First-principles data

Ta2Cu [I4/mcm] by MS-PBEl -> volume 15.7 Å³ per atom
tetragonal intermetallic Zn3In [I4/mmm, No. 139] by PBEsol -> volume 16.9 Å³ per atom
monoclinic Ge4Sn2S4TeSe [Cm, No. 8], biaxially strained by -1% in the (001) plane by PBEsol -> volume 22.0 Å³ per atom
CsSrSb [P4/nmm] by PBEsol -> lowest optical phonon at the zone centre (negative if imaginary) 32.49 cm⁻¹, mean electronic relative permittivity 6.377, mean lattice thermal conductivity at 300 K 0.812 W/(m K), lattice thermal conductivity across the c axis at 300 K 0.946 W/(m K), lattice thermal conductivity along the c axis at 300 K 0.544 W/(m K), mean lattice thermal conductivity at 300 K with a single isotope of each element 0.814 W/(m K)
wolframite-type scandium niobate [P2/c, No. 13] by HSE06 -> calculated band gap 5.14 eV [lab value: band gap = 4.8 eV (monoclinic wolframite-type, powder, UV-vis diffuse reflectance)]
orthorhombic Pb2Sn2SSe3 [Pmm2, No. 25], uniaxial strain ∥ [010]: -0.75% by PET-OMat-S (machine-learned potential) (remark: without LO-TO splitting) -> highest zone-center phonon frequency 181 cm⁻¹
monoclinic Sr2LaNbO6 (strontium lanthanum niobium oxide) [C2/m, No. 12] by r²SCAN (remark: without LO-TO splitting) -> highest zone-center phonon frequency 758 cm⁻¹
cubic WGe (tungsten germanide) [P2_13, No. 198], uniaxial strain ∥ [111]: -4.5% by SevenNet-l3i5 (machine-learned potential) -> lowest optical phonon at the zone centre (negative if imaginary) 52.44 cm⁻¹
MgPb2SnSe3S [Pm] by HSE06 (remark: doubtful: the gap is so narrow that the bands may be inverted) -> mean electron effective mass 0.12 electron masses
monoclinic Ba4AsSe2Br [P2/m, No. 10] by PET-MAD-S 1.6+D3(BJ) (machine-learned potential) -> formation energy -2.20 eV per atom
monoclinic Ga2AlPAs2 [Cm, No. 8] by r2SCANh -> calculated smallest direct gap 2.329 eV
orthorhombic AgSnSb2 (silver tin antimonide) [Cmmm, No. 65] by HSE06 (remark: doubtful) -> density of states within about 0.2 eV of the Fermi level 0.396 states/eV per atom
tetragonal intermetallic Hf2Pd3Ag [P4mm, No. 99] by PBEsol+SOC -> density of states within about 0.2 eV of the Fermi level 0.377 states/eV per atom
orthorhombic MgCdZn3Te5 (magnesium cadmium zinc telluride) [Imm2, No. 44] by PBEsol (remark: without LO-TO splitting) -> highest zone-center phonon frequency 288 cm⁻¹
Sr2Sb2O2S3 [C2/m], +1.2% biaxial strain in the (001) plane by r2SCAN+rVV10 -> energy relative to the unstrained cell 2.185 meV/atom, mean in-plane stress, positive in tension 1.336 GPa
hexagonal intermetallic TaRhPt [P6_3/mmc, No. 194], fixed TaRhCo cell by HSE06 -> lowest optical phonon at the zone centre (negative if imaginary) 85.92 cm⁻¹